Simulation summary

Q: What does diffusion Monte Carlo on cohesion (with LDA's fixed nodes) give for NaSCN in Pnma?
A: The E<sub>coh</sub> (DMC) is 4.58 eV atom⁻¹.

Q: What does DFT-HSE06 give for InSbSe<sub>2</sub> in R-3m, No. 166?
A: The theoretical energy band gap is 0.00 eV.

Task: estimate the PBEsol+DMFT at 600 K with a fixed double counting result for Hf2Co7 in Fmmm.
Answer: DMFT magnetic-ion character of the band-edge states (lesser of the two edge values, 0 if there is no gap or a broad band defines it) 0.00 % and site-averaged persistent magnetic moment μ_Co in DMFT 0.53 Bohr magnetons

Q: What does derived from AFQMC on cohesion (with the RPA's size correction) give for NaAgF<sub>2</sub> in R-3m, No. 166?
A: The correlation contribution to E<sub>coh</sub> is 1.17 eV atom⁻¹.

Q: What does r2SCAN+U give for Ba<sub>2</sub>Pb<sub>2</sub>CuFeO<sub>6</sub> in Pnc2, No. 30?
A: The largest local moment is 3.91 Bohr magnetons, the magnetic polarization J is 0.00 T and the E(lowest non-FM order) − E(FM) is -180 meV per magnetic atom.

Task: estimate the DFT-r2SCAN result for Cu6Al5 in Cm.
Answer: average volume per atom 13.1 Å^3/atom

Task: estimate the DFT-r2SCAN result for β-Si<sub>3</sub>N<sub>4</sub> in P6<sub>3</sub>/m, No. 176.
Answer: net spin moment 0.00 μB per atom

Task: estimate the DFT-r2SCAN result for the (105) surface of CaNi<sub>2</sub>Ge<sub>2</sub> in I4/mmm, No. 139 (spin-unpolarized).
Answer: WF 3.65 eV

When ZnSO4 (orthorhombic, Pnma) is measured, the formation enthalpy is -1.69 eV/atom (298 K).
Q: What does DFT-r2SCAN give for ZnSO<sub>4</sub> in F-43m, No. 216?
A: The formation energy per atom is -1.47 eV atom⁻¹.

Task: estimate the DFT-HSE06 result for Cu<sub>2</sub>VO<sub>5</sub> in Pnnm, No. 58 (remark: the magnetic order is undecided).
Answer: largest local moment 0.76 Bohr magnetons and magnetic polarization J 0.00 T

Q: What does the RPA on formation and cohesion (on r2SCAN's orbitals) give for Al<sub>17</sub>O<sub>21</sub>N<sub>3</sub> in P1, No. 1?
A: The atomisation energy per atom within the random phase approximation (RPA) is 6.04 eV atom⁻¹ and the formation energy from exact exchange plus RPA correlation (EXX+RPA) is -3.09 eV atom⁻¹.

Task: estimate the DFT-HSE06 result for CaCrO3 in Pnma.
Answer: theoretical direct band gap 2.34 eV, density ρ 4.48 g/cm^3 and energy above the convex hull of competing phases 64 meV per atom

Q: What does diffusion Monte Carlo on cohesion (with LDA's fixed nodes, against r2SCAN+rVV10) give for K<sub>2</sub>S<sub>2</sub> in P-62m, No. 189?
A: The cohesive energy correction ΔE<sub>coh</sub> from diffusion quantum Monte Carlo is -0.12 eV atom⁻¹.

Q: What does a photovoltaic cell's simulation (drift-diffusion, with HSE06's gap and AMSET on r2SCAN's bands) give for ZrS<sub>3</sub> in P2<sub>1</sub>/m, No. 11?
A: The solar cell efficiency is 8.5 %, the FF (solar illumination) is 79 %, the short-circuit current density J<sub>sc</sub> normalized to solar irradiance is 95 mA/W and the V<sub>oc</sub> under sunlight is 1.15 V.

Q: What does DFT-r2SCAN give for Cs<sub>2</sub>SiF<sub>6</sub> in Fm-3m, No. 225?
A: The shear modulus G is 7 GPa and the Young modulus is 19 GPa.

Q: What does DFT-r2SCAN give for the (010) surface of AgZn<sub>2</sub>GaS<sub>4</sub> in Pmn2<sub>1</sub>, No. 31?
A: The surface formation energy is 0.44 J m-2.

Q: What does DFT-r2SCAN give for the (10-1) surface of TiNb<sub>2</sub>C<sub>3</sub> in C2/m, No. 12?
A: The surface formation energy is 1.65 J m-2.

Q: What does the RPA on formation and cohesion (on r2SCAN's orbitals) give for PdAg<sub>2</sub> in P-3m1, No. 164?
A: The atomisation energy per atom within the random phase approximation (RPA) is 3.05 eV atom⁻¹ and the formation energy from exact exchange plus RPA correlation (EXX+RPA) is -0.03 eV atom⁻¹.

Task: estimate the the RPA on formation and cohesion (on r2SCAN's orbitals) result for Zr2Rh6B in Fm-3m (remark: from hcp Zr).
Answer: formation energy from exact exchange plus RPA correlation (EXX+RPA) -0.84 eV atom⁻¹

Task: estimate the r2SCAN+rVV10 result for Sb2Se in P-3m1.
Answer: density ρ 6.14 g/cm^3, energy above the convex hull of competing phases 19 meV per atom, energy of cohesion 2.89 eV atom⁻¹ and electronic density of states at the Fermi level N(E<sub>F</sub>) 0.04 per eV per atom

Task: estimate the DFT-r2SCAN result for Fe<sub>2</sub>Al<sub>3</sub> in I4/mmm, No. 139.
Answer: largest local moment 1.23 Bohr magnetons, magnetic polarization J 0.00 T, absolute value of the spin polarization at E<sub>F</sub> 0.00 % and E(lowest non-FM order) − E(FM) -38 meV per magnetic atom

Task: estimate the DFT-r2SCAN result for MnNi<sub>4</sub> in I4/m, No. 87 (remark: the crystal is unstable).
Answer: energy released in the reaction with solid sulfur 1.70 eV per S atom

Task: estimate the r2SCAN+rVV10 result for LiAlGeSe<sub>4</sub> in I-4, No. 82.
Answer: formation energy per atom -0.83 eV atom⁻¹

Task: estimate the r2SCAN, harmonic result for chalcopyrite-type CuPN<sub>2</sub> (element: Cu).
Answer: frequency of the lowest-lying optic mode at the Brillouin-zone centre (r²SCAN, imaginary taken as negative) 116 cm^-1, highest optical phonon frequency at the Gamma point calculated with r2SCAN without LO/TO splitting 1016 cm^-1, softest cell-doubling zone-boundary phonon in r2SCAN (imaginary frequencies given as negative) 97 cm^-1, max. imag. phonon freq. (r2SCAN, listed as negative, 0 if none) 0 cm^-1, r²SCAN maximum phonon frequency ω<sub>max</sub> 1113 cm^-1 and mean vibrational frequency from the r²SCAN functional 494 cm^-1

Q: What does DFT-r2SCAN give for ZnBe<sub>2</sub>Se<sub>3</sub> in Cc, No. 9?
A: The net spin moment is 0.00 μB per atom.

When Ca2GeO4 (Pnma) is measured, the volume is 14.46 Å³/atom (295 K, diffraction).
Task: estimate the DFT-r2SCAN result for K2NiF4-type Ca<sub>2</sub>GeO<sub>4</sub>.
Answer: average volume per atom 11.6 Å^3/atom

Q: What does DFT-r2SCAN give for CuCd<sub>2</sub>GaTe<sub>4</sub> in I-42m, No. 121?
A: The formation energy per atom is -0.43 eV atom⁻¹.

Task: estimate the r2SCAN+rVV10 result for the (20-1) surface of Cu<sub>2</sub>Ga<sub>2</sub>Te<sub>3</sub>S in C2, No. 5.
Answer: surface formation energy 0.57 J m-2

Task: estimate the DFT-r2SCAN result for Mn3Fe2Si3 in P63/mcm.
Answer: largest local moment 3.20 Bohr magnetons, magnetic polarization J 1.54 T, absolute value of the spin polarization at E<sub>F</sub> 21.2 % and E(lowest non-FM order) − E(FM) 18 meV per magnetic atom

Q: What does r2SCAN+rVV10 give for Ho<sub>3</sub>ScO<sub>6</sub> in Ia-3, No. 206?
A: The average volume per atom is 13.8 Å^3/atom.

Q: What does DFT-r2SCAN give for Ca<sub>2</sub>Au<sub>2</sub>Al in C2/c, No. 15?
A: The bulk modulus K is 59 GPa.

Q: What does DFT-r2SCAN give for the (11-23) surface of Th3AsN3 in R-3?
A: The surface formation energy is 0.80 J m-2.